Calculated properties

CuAlI3Br (Cm), at 1.5 GPa | LDA | average electron effective mass: 0.50 mₑ
TiSiN2O (Cc) | r2SCAN | average electron effective mass: 6.10 mₑ
matlockite (PbFCl) | PBE | average electron effective mass: 0.43 mₑ
Ge5SSe2Te2 (Imm2) | revPBE | average electron effective mass: 0.17 mₑ
Cs4BiNbBr12 (R-3m) | r2SCAN (remark: doubtful) | average electron effective mass: 3.27 mₑ
monoclinic Al<sub>3</sub>GaZn<sub>6</sub>O<sub>12</sub> (#8) | PBE+D4 | average electron effective mass: 0.24 mₑ
Sr2HfTiO6 (I4/m) | LDA (remark: doubtful) | average electron effective mass: 0.75 mₑ
rhombohedral Ga<sub>5</sub>PAs<sub>4</sub> (#160) | PBEsol | average electron effective mass: 0.04 mₑ
tetragonal KSb<sub>2</sub>NbO<sub>6</sub> (#99) | PBE | average electron effective mass: 0.55 mₑ
YGaN2 (I41/amd) | LAK | average electron effective mass: 0.45 mₑ
ZrTiO4 (Cmmm), +1.5% uniaxial strain along [010] | PBEsol (remark: doubtful) | average electron effective mass: 0.93 mₑ
Sr2ZrTiO6 (Pmm2), at 2 GPa | WC | average electron effective mass: 1.48 mₑ
tetragonal TiZr<sub>2</sub>HfO<sub>8</sub> (#115) | PBE | average electron effective mass: 1.29 mₑ
cubic Ga<sub>2</sub>CdS<sub>4</sub> (#227) | PBEsol | average electron effective mass: 0.11 mₑ [observed: Ga2CdS4 (I-4): electron mass = 0.19 m_e (single crystal, in the basal plane, 10 K, analysis of measured exciton spectra)]
monoclinic GaInCu<sub>2</sub>O<sub>4</sub> (#10), uniaxially strained by -3% along [100] | LDA | average electron effective mass: 0.48 mₑ
monoclinic AuLiI<sub>4</sub> (#14), (001) in-plane biaxial strain of +1% | PBE+D3(BJ) | average electron effective mass: 0.73 mₑ
orthorhombic Zn<sub>2</sub>MgO<sub>3</sub> (#36), (010) in-plane biaxial strain of +1% | PBE | average electron effective mass: 0.23 mₑ
orthorhombic Ge<sub>5</sub>Si (#44) | PBEsol (remark: doubtful) | average electron effective mass: 0.12 mₑ
monoclinic Zn<sub>2</sub>Pb<sub>3</sub>S<sub>3</sub>Se<sub>2</sub> (#8) | r2SCAN | average electron effective mass: 0.46 mₑ
cubic perovskite ZnRbF<sub>3</sub> | PBE | average electron effective mass: 0.42 mₑ
monoclinic SnZrMg<sub>4</sub>O<sub>8</sub> (#10) | r2SCAN | average electron effective mass: 0.48 mₑ
trigonal AlScN<sub>2</sub> (#156), under 5 GPa | PBE (remark: doubtful) | average electron effective mass: 0.76 mₑ
orthorhombic SnGeN<sub>2</sub> (#46), (001) in-plane biaxial strain of +1% | PBE+D3 (remark: doubtful: the differences between the cells may be largely numerical noise or rounding) | average electron effective mass: 0.27 mₑ
trigonal Hg<sub>2</sub>Mg<sub>2</sub>S<sub>3</sub>Se (#156) | PBE (remark: doubtful: the gap is so narrow that the bands may be inverted) | average electron effective mass: 0.08 mₑ
orthorhombic Sn<sub>3</sub>GeO<sub>8</sub> (#47) | PBEsol | average electron effective mass: 0.18 mₑ
orthorhombic ZrSrO<sub>3</sub> (#62), -3% strain along [010], no Poisson relaxation | r2SCAN | average electron effective mass: 0.68 mₑ
trigonal Ge<sub>2</sub>Y<sub>2</sub>Te<sub>5</sub> (#164), uniaxially strained by -0.5% along [1-100] | GLLB-SC | average electron effective mass: 0.46 mₑ
In2GaAlO6 (R3), +3% uniaxial strain along [0001] | PBE | average electron effective mass: 0.21 mₑ
cubic PtNa<sub>2</sub>I<sub>6</sub> (#225) | r2SCAN | average electron effective mass: 0.31 mₑ
rhombohedral TiCaO<sub>3</sub> (#148) | rev-vdW-DF2 (remark: doubtful) | average electron effective mass: 2.72 mₑ
W2S3Se (P3m1), +1% uniaxial strain along [11-20] | PBE+D3(BJ) (remark: doubtful) | average electron effective mass: 0.51 mₑ
monoclinic ZrHfO<sub>4</sub> (#7) | PBEsol | average electron effective mass: 1.36 mₑ